r²SCAN predicts that orthorhombic Mn<sub>2</sub>SnTe<sub>4</sub> (Cmmm) (remark: not the ground state) has a total magnetic moment per atom of 0.00 Bohr magnetons per atom.
r2SCAN+rVV10 gives monoclinic Sc<sub>3</sub>BiSeTe<sub>5</sub> (Cm) ((100) plane strained biaxially by +2%) a maximum first-shell bond length around selenium of 3.366 Å and a perpendicular strain ε<sub>⊥</sub> along the (100) normal of -1.459 %.
r2SCAN+D3(BJ) predicts that monoclinic Zr<sub>3</sub>S<sub>5</sub>Se (Cm) has a crystal density of 4.069 g cm⁻³, a ⟨d<sub>NN</sub>⟩ of 2.566 Å, a unit-cell parameter a of 13.45 Å, a lattice constant b of 3.691 Å, a c lattice constant of 8.713 Å and an angle β between the conventional lattice vectors a and c of 104.5 deg.
GGA-PBEsol predicts that TaZnAl2 (I4/mmm) has a bulk modulus B of 140 GPa.
r²SCAN predicts that orthorhombic ordered Mg<sub>0.4</sub>Cd<sub>0.2</sub>Zn<sub>0.4</sub>Te (Imm2) has a hole effective mass m<sub>h</sub>* harmonically averaged over directions of 0.346 m_0.
r²SCAN gives tetragonal Mg<sub>6</sub>NiPtPd<sub>4</sub> (I4/mmm) a mean density of states in a window of roughly ±0.4 eV centred on E<sub>F</sub> of 0.295 states/eV per atom, a maximum zone-centre phonon frequency ω<sub>max</sub> of the modelled cell of 327.6 cm^-1 and a ΔH<sub>mix</sub> relative to Mg<sub>3</sub>PtPd<sub>2</sub> (P4/mmm) and Mg<sub>3</sub>NiPd<sub>2</sub> (P4/mmm) of -9.102 meV/atom.
r²SCAN gives orthorhombic PdNiSi<sub>2</sub> (Pmc2<sub>1</sub>) a dimensionless electron–phonon coupling λ<sub>el</sub>-ph of 0.304 and an electron mean free path at 300 K of 10.58 nm.
GGA-PBEsol predicts that tetragonal PbVO<sub>2</sub>H (P4/mmm) (remark: not the ground state; doubtful) has a lowest zone-centre optic mode frequency (negative when imaginary) of 63.77 cm^-1.
mBJ predicts that AgLiHgSiTe4 (I-4) (remark: doubtful) has a hole effective mass m<sub>h</sub>* harmonically averaged over directions of 0.889 m_0.
r²SCAN gives C38-type manganese aluminum germanide (uniaxial strain ε = +2% along [001]) a volume per atom of 15.0 Å³ per atom. Measurements on unstrained MnAlGe (P4/nmm) find a volume of 15.15 Å³/atom (diffraction).
DFT-LDA gives orthorhombic Cd<sub>2</sub>TlPN<sub>4</sub> (Pmn2<sub>1</sub>) (remark: doubtful: it includes the strain energy of another functional's geometry) a formation energy of -0.12 eV per atom.
r²SCAN gives CdMg3SeTe3 (Amm2) a volume per atom of 32.3 Å³ per atom.